{"compound": "barium cobalt arsenate", "space_group": "R-3, #148", "expt.": "ordered moment 2.5 μB (single crystal, for Co, 1.8 K, VSM)", "method": "DFT-r2SCAN", "remark": "the magnetic order is undecided", "largest atomic magnetic moment [μB]": 2.57, "magnetisation μ_0M [T]": 0.41, "FM stabilisation energy against the most favourable competing order [meV per magnetic atom]": 0.0}
{"compound": "low-temperature orthorhombic lanthanum copper oxide", "expt.": "ordered moment 0.5 μB (for Cu, neutron diffraction)", "method": "r2SCAN+rVV10", "largest atomic magnetic moment [μB]": 0.50, "magnetisation μ_0M [T]": 0.00, "FM stabilisation energy against the most favourable competing order [meV per magnetic atom]": -98}
{"compound": "gadolinium tungsten oxide Gd2WO6", "space_group": "P212121, #19", "method": "DFT-r2SCAN", "remark": "the magnetic order is undecided", "largest atomic magnetic moment [μB]": 6.87, "magnetisation μ_0M [T]": 0.00, "FM stabilisation energy against the most favourable competing order [meV per magnetic atom]": -1}
{"compound": "calcium vanadium oxide Ca5V3O12", "space_group": "Pnma, #62", "method": "r2SCAN+U", "remark": "the magnetic order is undecided", "largest atomic magnetic moment [μB]": 0.38, "magnetisation μ_0M [T]": 0.04, "absolute DOS spin polarization at E_F [%]": 100, "FM stabilisation energy against the most favourable competing order [meV per magnetic atom]": 0.0}